DFT results

WMoSTe₃ in Pmc2₁, (001) in-plane biaxial strain of +3%, no out-of-plane cell relaxation by rev-vdW-DF2 → calculated energy band gap 0.40 eV
w-BN in P63mc by GW (G0W0@PBE) → calculated energy band gap 6.75 eV; vs measured: BN (phase not stated): band gap 6.4 eV (300 K, indirect)
YScO3 in R-3c by r2SCAN → calculated energy band gap 4.41 eV; vs measured: YScO3 (amorphous): band gap 6.0 eV (film)
HfZrO4 in P21/c, +3% biaxial strain in the (001) plane by HSE06@PBE → calculated energy band gap 5.46 eV
In3Al3N5P in P3m1 by r²SCAN0 → calculated energy band gap 0.59 eV
inverse spinel MgGa₂O₄ in Imma by PBEsol → calculated energy band gap 2.63 eV
BiSbS₃ in C2, (001) plane strained biaxially by +1% by HSE06@PBE → calculated energy band gap 1.40 eV
AgNO3 in R3m, on the lattice of KNO3 by GW (G0W0@PBE) → calculated energy band gap 4.25 eV
Li8ZrO6 in R-3 by HSE06@PBE → calculated energy band gap 7.00 eV
MnBi in P6₃/mmc, spin-restricted by RPBE → calculated energy band gap 0.00 eV; vs measured: MnBi (low-temperature phase, NiAs type, P63/mmc): band gap 0 eV (metallic, no gap)
L12 PdCu₃ in Pm3̄m by WC+SOC → calculated energy band gap 0.00 eV; vs measured: PdCu3 (Fm-3m): band gap 0 eV (a metal, no gap)
HgSnSeTe in Ima2, at 1.5 GPa by BLYP → calculated energy band gap 0.00 eV
Ag₂InN₂I in I4̄m2 by PBE → calculated energy band gap 0.00 eV
33R-SiC in R3m, +1.6% uniaxial strain along [0001], other dimensions held by PBEsol → calculated energy band gap 1.82 eV; vs measured: unstrained SiC (33R, R3m): band gap 3.0 eV
InGaP₂ in P4̄m2, using the InGaAs₂ cell parameters by HSEsol → calculated energy band gap 1.00 eV; vs measured: unstrained Ga0.5In0.5P (alloy, F-43m): band gap 1.9 eV (298 K, direct, random alloy (disordered Ga/In))
Pd₆Ge₂Si in P6̄ by SCAN → calculated energy band gap 0.00 eV
pyrite-type MgTe₂, (111) plane strained biaxially by -1.5% by HSE06@PBE → calculated energy band gap 1.62 eV
monoclinic NiP₂ by PBE → calculated energy band gap 0.35 eV; vs measured: optical gap 0.73 eV (300 K, direct)
Zr₄S₃SeTe₄ in P3m1 by r2SCAN → calculated energy band gap 0.00 eV
CaSe in Fm3̄m, using the CaS cell parameters by HSE06@PBE → calculated energy band gap 2.84 eV; vs measured: unstrained CaSe (NaCl structure, Fm-3m): band gap 3.85 eV (2 K, indirect, X-Gamma)
InGa3As4 in Cm, -0.8% biaxial strain in the (100) plane by PBE+D3(BJ) → calculated energy band gap 0.00 eV; vs measured: In0.25Ga0.75As (alloy, F-43m): band gap 1.18 eV (film, strained on GaAs, optical measurement)
TiSi₃O₈ in R3m, ε = -4.5% along [11̄00], all other strain components zero by PBEsol → calculated energy band gap 4.12 eV
TaW₆Mo in R3̄m, shear strain of +6.75% between the [0001] and [11̄00] directions by LAK → calculated energy band gap 0.00 eV
CuCl in F4̄3m, using the CuBr cell parameters by LDA → calculated energy band gap 0.15 eV; vs measured: unstrained CuCl (F-43m): band gap 3.4 eV (4 K)